DFT results

Task: estimate the DFT-r2SCAN result for C49 zirconium disilicide.
Answer: density of states within about 0.2 eV of the Fermi level 0.215 states/eV per atom

Task: estimate the DFT (LDA) result for pyrochlore Y2Pt2O7.
Answer: calculated smallest direct gap 1.910 eV

Q: What does DFT-PBE give for cubic Gd3AlC (Pm-3m, no. 221)?
A: The density of states within about 0.2 eV of the Fermi level is 0.477 states/eV per atom, the spin polarisation near the Fermi level is -13.99 % and the largest spin moment on one atom is 6.821 μB.

Task: estimate the DFT-PBEsol result for rhombohedral ordered Ga1.5Al0.5O3 (R3, no. 146).
Answer: density 5.849 g/cm³, mean distance to the nearest neighbour 1.908 Å, lattice constant a 4.948 Å, lattice constant c 13.34 Å and mean distance from the Ga site to its 6 nearest neighbours 2.005 Å

Task: estimate the DFT-PBE result for orthorhombic Cu3Sn (Pmmn, no. 59) (ε_biax = -0.8% in the (001) plane).
Answer: volume 15 Å³/atom
Experiment gives unstrained Cu3Sn (Pmmn) a volume of 14.05 Å³/atom (diffraction).

Q: What does DFT-PBE give for trigonal ordered In0.5Ga0.25Al0.25N (P3m1, no. 156) (ε_biax = -1% in the (0001) plane)?
A: The hole mass (harmonic mean over directions) is 0.295 m_e.

Task: estimate the DFT-PBE result for Sc5NiSb3 (P63/mcm).
Answer: lattice constant a 8.583 Å, lattice constant c 5.983 Å, density 5.645 g/cm³ and mean distance to the nearest neighbour 2.808 Å

Q: What does PET-OMat-S+D3(BJ) (machine-learned potential) give for triclinic In7As3PSb3 (P1, no. 1)?
A: The bulk modulus is 49 GPa.

Q: What does DFT (LDA) give for tetragonal Zr3CN2 (I4/mmm, no. 139)?
A: The density of states within about 0.2 eV of the Fermi level is 0.269 states/eV per atom.

Q: What does DFT-PBE give for rhombohedral ordered MgS0.8Se0.2 (R3m, no. 160)?
A: The formation energy is -1.4 eV/atom.

Q: What does PBEsol+D3 give for 1T-stannic sulfide ((0001)-plane biaxial strain: +1.6%, cell clamped out of plane)?
A: The mean electron effective mass is 0.37 m_e.

Q: What does HSE06@PBE give for argutite (germanium(IV) oxide)?
A: The calculated smallest direct gap is 3.763 eV.
Experimentally, it has a band gap of 4.68 eV (rutile, 10 K, optical absorption).